Simulation summary

DFT (r2SCAN) run on CoFe2MnB4 (No. 44) finished: volume = 8.0 Å³ per atom
DFT (r2SCAN) run on NiFe3 (No. 221) finished: volume = 11.6 Å³ per atom
DFT-PBE run on Zr5Sb3 (No. 193) finished: volume = 22.6 Å³ per atom
DFT-PBE run on Mg6Tb (No. 166) finished: volume = 24.3 Å³ per atom
r2SCAN+rVV10 run on LiOH·2H2O (No. 99) finished: volume = 8.1 Å³ per atom
DFT (r2SCAN) run on Pb5Mg (No. 164), non-spin-polarized finished: volume = 29.8 Å³ per atom
DFT (r2SCAN) run on InCa2Li (No. 63) finished: volume = 29.3 Å³ per atom
DFT (r2SCAN) run on half-Heusler yttrium palladium bismuthide (No. 216) finished: volume = 24.9 Å³ per atom
DFT-PBE run on NiCs2Cl4 (No. 139) finished: volume = 30.6 Å³ per atom
r2SCANh run on CuAcSrH6 (No. 8) finished: volume = 11.9 Å³ per atom
r2SCANh run on strontium niobium oxynitride (No. 26) finished: volume = 13.3 Å³ per atom
DFT (r2SCAN) run on TlS (R3m) finished: volume = 25.3 Å³ per atom; vs experiment: TlS (I4/mcm): volume = 25.76 Å³/atom (diffraction)
r2SCAN+U run on silver cobaltite (No. 194) finished: volume = 10.9 Å³ per atom
DFT (r2SCAN) run on RuBa2O5 (No. 123) finished: volume = 16.6 Å³ per atom
DFT (r2SCAN) run on BaSnSi3O9 (P-6c2) finished: volume = 13.9 Å³ per atom; vs experiment: volume = 13.77 Å³/atom (diffraction)
r2SCAN+D4 run on NbCuLiO4 (No. 15) finished: volume = 11.2 Å³ per atom
DFT (r2SCAN) run on Sm6MoTe2 (P-62m) finished: volume = 29.0 Å³ per atom
hybrid DFT (HSE06) run on GaCd2AgTe4 (No. 121) finished: volume = 33.1 Å³ per atom
HSEsol run on Rb2GeSe3 (No. 12) finished: volume = 33.9 Å³ per atom; vs experiment: volume = 33.99 Å³/atom (diffraction)
r2SCAN+rVV10 run on BiLiO2 (No. 9) finished: volume = 13.9 Å³ per atom; vs experiment: BiLiO2 (Ibam): volume = 14.51 Å³/atom (diffraction)
r2SCANh run on Cs2AgF6 (I4/mmm) finished: volume = 20.6 Å³ per atom
DFT (r2SCAN) run on YBa2HO3 (No. 129) finished: volume = 18.9 Å³ per atom
r2SCAN+rVV10 run on Nd3Li5C2 (No. 123) finished: volume = 23.4 Å³ per atom
DFT (r2SCAN) run on RuSrKO4 (No. 63) finished: volume = 13.8 Å³ per atom